Simulation summary

compound	symmetry	lab value	theory	remark	result
cubic HgF₂	Fm3̄m	a = 5.54 Å (fluorite type)	SCAN	-	lattice constant a 5.537 Å
cubic CoP₃	Im3̄	a = 7.707 Å	optB88-vdW	-	lattice constant a 7.758 Å
trigonal MnBr₂	P3̄m1	a = 3.869 Å (CdI2 type)	BLYP	it relaxed far from the starting structure	lattice constant a 3.979 Å; lattice constant c 11.332 Å
orthorhombic CoNb₂O₆	Pbcn	a = 14.148, b = 5.712, c = 5.045 Å (diffraction, on the paper's own axes)	r2SCAN+U	-	lattice constant a 14.157 Å; lattice constant b 5.744 Å; lattice constant c 5.046 Å
delafossite AgInO₂	-	a = 3.276, c = 18.875 Å (3-layer polytype, powder X-ray diffraction)	PBE0	-	lattice constant a 3.294 Å; lattice constant c 18.886 Å
B33 ZrNi	Cmcm	a = 3.262, b = 9.972, c = 4.103 Å (orthorhombic Cmcm, 300 K, powder XRD, on the paper's own axes)	r2SCAN+rVV10	-	lattice constant a 3.253 Å; lattice constant b 9.988 Å; lattice constant c 4.034 Å
9R-BaRuO3	R-3m	a = 5.75, c = 21.6 Å (9R, ceramic)	revPBE+D3	-	lattice constant a 5.749 Å; lattice constant c 21.721 Å
hexagonal Re₂C	P6₃/mmc	a = 2.842, c = 9.858 Å (powder XRD)	r2SCANh	-	lattice constant a 2.840 Å; lattice constant c 9.805 Å
tetragonal ZrAu₂	I4/mmm	a = 3.544, c = 8.732 Å (MoSi2 type)	r2SCAN0	-	lattice constant a 3.556 Å; lattice constant c 8.788 Å
orthorhombic CsB₃O₅	P2₁2₁2₁	a = 6.213, b = 8.521, c = 9.17 Å (diffraction, on the paper's own axes)	RPBE	-	lattice constant a 6.354 Å; lattice constant b 8.697 Å; lattice constant c 10.177 Å
cubic AgI	F4̄3m	a = 6.496 Å (miersite, sphalerite type, 298 K, X-ray diffraction)	r2SCAN+rVV10	-	lattice constant a 6.518 Å
CaTi2O4-type MgCr₂O₄	-	a = 2.851, b = 9.489, c = 9.679 Å (powder, X-ray diffraction, on the paper's own axes)	HSEsol	-	lattice constant a 2.820 Å; lattice constant b 9.399 Å; lattice constant c 9.575 Å
C15 LaPt₂	-	a = 7.781 Å (diffraction)	HSE06	-	lattice constant a 7.804 Å
Pb4Ga4GeS12	P-421c	a = 12.673, c = 6.128 Å (293 K, diffraction)	LAK	-	lattice constant a 12.973 Å; lattice constant c 6.356 Å
braunite Mn₇SiO₁₂	-	a = 9.44, c = 18.76 Å (braunite)	vdW-DF3-opt2	-	lattice constant a 9.448 Å; lattice constant c 18.592 Å
rock-salt TiN	Fm-3m	a = 4.234 Å (rock salt (B1), powder, X-ray diffraction)	r2SCAN	-	lattice constant a 4.232 Å
berthierite (FeSb₂S₄)	-	a = 11.385, b = 3.765, c = 14.147 Å (orthorhombic berthierite, Pnma setting, powder XRD, on the paper's own axes)	revPBE	it relaxed far from the starting structure	lattice constant a 11.910 Å; lattice constant b 3.828 Å; lattice constant c 15.174 Å
δ-AuSn	-	a = 4.323, c = 5.523 Å (NiAs (B8) type, powder, X-ray diffraction)	BLYP	-	lattice constant a 4.528 Å; lattice constant c 5.873 Å
C15 HfMo₂	-	a = 7.545 Å (diffraction)	MS2	-	lattice constant a 7.507 Å
rock-salt LaP	Fm-3m	a = 6.013 Å (NaCl type)	BEEF-vdW	-	lattice constant a 6.068 Å
rhombohedral CsGeI₃	-	a = 8.358, c = 10.61 Å (293 K, diffraction)	RPBE	it relaxed far from the starting structure	lattice constant a 8.834 Å; lattice constant c 13.470 Å
shandite Co₃Sn₂S₂	-	a = 5.366, c = 13.173 Å (powder X-ray diffraction)	rev-vdW-DF2	-	lattice constant a 5.353 Å; lattice constant c 13.091 Å
Tl-2212 (Tl₂Ba₂CaCu₂O₈)	-	a = 3.855, c = 29.318 Å (some Tl/Ca site mixing)	optB86b-vdW	-	lattice constant a 3.847 Å; lattice constant c 29.875 Å
CrB-type PrNi	-	a = 3.831, b = 10.543, c = 4.369 Å (diffraction, on the paper's own axes)	optB86b-vdW	-	lattice constant a 3.829 Å; lattice constant b 10.552 Å; lattice constant c 4.313 Å